Calculated properties

Compound & Space group & Case & measured & Functional & Remark & Result \\
\hline
hexagonal diamond Si & P63/mmc & +0.5% uniaxial strain along [0001] & unstrained Si (4-layer polytype, P63/mmc): highest zone-centre phonon 516 cm⁻¹ (powder, Raman at room temperature) & DFT-LDA & without LO-TO splitting & highest-frequency Γ mode without LO–TO splitting 507 cm⁻¹ \\
AsAuBaSr & F$\bar{4}$3m & - & - & HSE & - & calculated E$_{gap}$ 0.9 eV \\
pyrite-type F$_{2}$Mg & - & - & bulk modulus 123 GPa (PdF2 type) & PET-OMAD-S (machine-learned potential) & - & bulk modulus 105 GPa \\
AuCaSiZn$_{2}$ & I4mm & - & - & GAM & - & volume per atom 19 Å³ per atom \\
In$_{3}$S$_{2}$Se$_{2}$ & C2/m & under biaxial strain of -4.5% in the (001) plane, other dimensions fixed & - & r²SCAN & - & lowest q = 0 optical phonon frequency ν$_{opt}$ (minus sign if imaginary) 63.38 cm⁻¹ \\
ZnCuO2 & P4/mmm & - & - & rev-vdW-DF2 & - & volume per atom 10 Å³ per atom \\
O$_{4}$RhV & I4$_{1}$md & - & - & r²SCAN+rVV10 & - & formation enthalpy -1.9 eV atom⁻¹ \\
HfS$_{6}$TiZr & Cm & - & - & DFT-LDA & doubtful & electron effective mass m* 0.69 mₑ \\